| formula | symmetry | system | method | atomic volume [Å³/atom] | experiment |
|---|---|---|---|---|---|
| Ta₂Co | I4/mcm, tetragonal | - | PBEsol | 15.1 | volume = 15.49 Å³/atom (diffraction) |
| CuRuAl₂ | P4/mmm, tetragonal | superlattice, 3/3 stacking | PET-OMat-S (machine-learned potential) | 13.4 | - |
| Mg₂RuCu | P4/mmm, tetragonal | - | PBEsol | 14.7 | - |
| Ca₆SnGeO₂ | Pmma, orthorhombic | superlattice, 2/2 stacking | SOGGA | 21.1 | - |